Simulation summary

Q: What does DFT-PBEsol give for Ta2SnMnO8 (C2/m) ((100) biaxial strain, ε = +1.6%)?
A: The length of lattice vector a is 8.666 Å, the b-axis lattice constant is 6.031 Å, the lattice parameter c is 6.718 Å, the crystallographic density D_x is 6.285 g/cm³, the mean nearest-neighbour distance is 1.878 Å and the minimum first-shell distance around Sn is 2.027 Å.
When unstrained Ta2SnMnO8 (wodginite, C2/c) is measured, the density is 7.69 g/cm³ (single crystal, natural mineral).

Q: What does PBE+D3(BJ) give for CuYTe2 (P-4m2) (on the lattice of CuBiTe2)?
A: The mean nearest-neighbour distance is 2.863 Å and the average distance from the Y site to its 4 nearest neighbors is 2.863 Å.

Task: estimate the DFT (r2SCAN) result for InSc4YN6 (Cm) ((100) biaxial strain, ε = -1%).
Answer: computed minimum direct band gap 0.939 eV

Task: estimate the DFT-PBEsol result for α-quartz-type gallium arsenate.
Answer: length of lattice vector a 5.005 Å, lattice parameter c 11.49 Å, crystallographic density D_x 4.169 g/cm³, mean nearest-neighbour distance 1.729 Å, minimum first-shell distance around Ga 1.835 Å and maximum first-shell Ga–neighbour separation r_max 1.843 Å
In experiments on it, a = 4.986, c = 11.375 Å (173 K, diffraction) and the density is 4.2 g/cm³ (hexagonal).